Simulation summary

* CdSe(11-20) surface [P63/mmc], 10.2 Å thin film: GGA-PBEsol ionisation energy 5.60 eV [experimental value: CdSe (P63mc): ionisation energy 6.6 eV (photoemission threshold)]
* B27 TiSi(010) surface, 7.2 Å thin film: LDA calculated band gap 0.00 eV [experimental value: bulk TiSi (Pnma): band gap 0 eV (metallic, no gap)]